HSE06 hybrid DFT gives Zn3Mo2O9 [P21/m] a calculated band gap of 4.80 eV.
HSE06 hybrid DFT gives CuTaF6 [R-3, No. 148] a calculated band gap of 2.72 eV.
r2SCAN meta-GGA gives Th2Rh6H [Fm-3m] a calculated band gap of 0.00 eV.
r2SCAN+rVV10 predicts that YSc2N3 [P-3m1] has a calculated band gap of 0.32 eV.
HSE06 hybrid DFT gives C6O3N6 [P2_1, No. 4] a calculated band gap of 3.75 eV.
HSE06 hybrid DFT predicts that PrBi7Ti6O24 [P1, No. 1] (remark: 4f levels left out) has a calculated band gap of 3.78 eV.
HSE06 hybrid DFT predicts that Bi7Zn16GaV8O48 [P1, No. 1] has a calculated band gap of 3.96 eV.
In experiments on CsBiS2 (P21/c), the band gap is 1.43 eV (β, CsSbS2 type). HSE06 with spin-orbit coupling gives β-CsBiS2 a calculated band gap of 2.10 eV.
r2SCAN+rVV10 predicts that Cs3In2Bi2 [Immm, No. 71] has a calculated band gap of 0.00 eV.
r2SCAN meta-GGA predicts that Hf5AgSn3 [P6_3/mcm, No. 193] has a calculated band gap of 0.00 eV.
HSE06 hybrid DFT predicts that Cs2SnP2 [Ibam, No. 72] has a calculated band gap of 2.09 eV.
Experiment gives Bi12GeO20 (I23) a band gap of 3.25 eV (optical). HSEsol gives sillenite Bi12GeO20 a calculated band gap of 3.57 eV.
Measurements on ZnSe (P63mc) find a band gap of 2.8 eV (wurtzite, 0 K, direct). HSE06 hybrid DFT predicts that wurtzite ZnSe [P6_3mc, No. 186] has a calculated band gap of 2.51 eV.
HSE06 hybrid DFT predicts that Li2CdSiSe4 [I-4, No. 82] has a calculated band gap of 3.50 eV.
r2SCAN meta-GGA gives LiYI4 [P2/m, No. 10] a calculated band gap of 2.64 eV.
Measurements on K2Zn3Se4 (P2/c) find a band gap of 3.0 eV (powder, diffuse reflectance). HSE06 hybrid DFT predicts that K2Zn3Se4 [Ibam, No. 72] has a calculated band gap of 3.02 eV.